First-principles data

When tetragonal Ta$_2$AsPO$_{10}$ (space group P$\bar{4}$m2) is calculated with SevenNet-0 (machine-learned potential), the ΔE$_f$ is -2.31 eV atom⁻¹.
When beta-Y$_2$NCl$_3$ (space group C2/m) is calculated with DFT (r2SCAN), the average volume per atom is 23.0 Å³ per atom. Experimentally, it has a volume of 21.86 Å³/atom (diffraction).